Calculated properties

Calculations on a sheet of Bi₃Sb₃Se₄Te₅ with DFT-LDA (remark: doubtful) yield an ionization energy of 5.32 eV.

Calculations on alpha-CdSO₄ with GGA-PBE yield an atomic volume of 13.0 A^3/atom. As measured, it has a volume of 12.12 Å³/atom (diffraction).

Calculations on TiVC₂(110) in P4/mmm, No. 123 (6.3 Å thick) with GGA-PBEsol yield a mean NN distance of 2.048 Å, a height difference between the highest and lowest nuclei in the film of 4.287 Å and a smallest interatomic separation of 1.942 Å.

Calculations on CdHgSe2 in P-4m2 with GGA-PBE yield a K_0 of 44 GPa.

Calculations on a neutral vacancy on the N sublattice (site 6 of 8) in Ge₃Si₃N₈ in Pm, No. 6 (28-atom cell, μ_i = μ_i(pure element)) with PET-OMat-S (machine-learned potential) yield an E_f of 2.83 eV.

Calculations on LiBaPdH₃ in P6₃/mmc, No. 194 with GGA-PBE yield a static k value of 15.5.

With r2SCAN+rVV10, we obtain for Cu₃Ni(111) in Pm-3m, No. 221 (4.1 Å thick) (remark: doubtful) a DOS within ~0.2 eV of E_F of 0.616 states/eV per atom.

With GGA-PBE, we obtain for the (100) surface of FeB-type TiSi in Pnma (9.8 Å film) a mean NN distance of 2.462 Å, a height difference between the highest and lowest nuclei in the film of 8.154 Å and a smallest interatomic separation of 2.382 Å.

Calculations on Lu₂SO₂ in Ima2, No. 46 with MACE-MPA-0+D3(BJ) (machine-learned potential) yield an elastic Debye temperature θ_D of 337.0 K.

Calculations on Cd₂Hg₃Se₂Te₃(100) in Imm2, No. 44 (9.0 Å thick) with GGA-PBEsol yield an ionization energy of 5.08 eV.

Calculations on a (10-11) film of NaNbO₃ (about 9 Å thick, with sulfur in place of the outermost oxygen) with r2SCAN+D3(BJ)-ATM yield an ionization energy of 6.68 eV.

Calculations on CdHgBe₂S₄(11-20) in P3m1, No. 156 (9.3 Å thick) with GGA-PBEsol yield a surface energy γ of 0.11 J/m2.

Calculations on the (11-20) surface of SnSi2Ge3 in P3m1 (6.1 Å film, hydrogen-capped) with WC yield an ionization energy of 4.66 eV.

With GGA-PBEsol, we obtain for SnHfSiO₆ in P2, No. 3 (remark: doubtful) a harmonic mean of the directional hole effective masses of 2.906 m₀.

With GGA-PBEsol, we obtain for CuO(101) in P4₂/mmc, No. 131 (7.6 Å thick) a DOS within ~0.2 eV of E_F of 0.690 states/eV per atom.

Calculations on Al substituting for Ge (next to 2 S and 1 Se) in a sheet of Ge2SSe (6.25% Al) with GGA-PBEsol yield a vertical distance between the top and bottom atoms of 3.215 Å, a ⟨d_NN⟩ (dopant site, 3-fold coordination) of 2.299 Å and an areal strain based on area per atom of 0.885 %.

Calculations on Co replacing Pt in Ti₂Pt₂SiGe in P-4m2, No. 115 (substituted fraction x = 1/8) with r2SCAN+rVV10 (remark: doubtful: it includes the strain energy of another functional's geometry) yield a substitutional energy of 1.46 eV.

With GGA-PBEsol, we obtain for Ag substituting for Al in AlZn in P-6m2 (1 in 18) a substitutional energy of -0.04 eV.

With r2SCAN+D3(BJ), we obtain for a sheet of HfPtS₂Se₂ in Pm, No. 6 (2 ML) a mean NN distance of 2.471 Å, a vertical distance between the top and bottom atoms of 9.192 Å and a mean interlayer distance of 5.998 Å.

Calculations on matlockite-type SrFCl(100) (10.4 Å thick) with GGA-PBE yield an ionization energy of 6.59 eV.

With GGA-PBE, we obtain for ilmenite-type LiNbO₃(0001) (9.5 Å thick) a CBM depth below vacuum of 2.90 eV. Experiment gives LiNbO3 (R3c) an electron affinity of 1.5 eV.

With GGA-PBEsol, we obtain for a neutral Pt-on-Cd antisite defect in YPtCd in I4mm, No. 107 (supercell of 27 atoms) a mean radial displacement of the defect's first coordination shell (positive outward) of 0.009 Å and a displacement d_max of the most displaced host atom of 0.340 Å.

Calculations on the (100) surface of ZrTiN2 in C2/m (20.0 Å film) with PET-MAD-S 1.6 (machine-learned potential) yield a surface energy γ of 1.33 J/m2.

Calculations on Cl replacing S (site 3 of 3) in Mo₄S₃Te₅ in Cm, No. 8 (substituted fraction x = 1/6) with DFT-LDA (remark: doubtful: it includes the strain energy of another functional's geometry) yield a substitutional energy of 0.88 eV.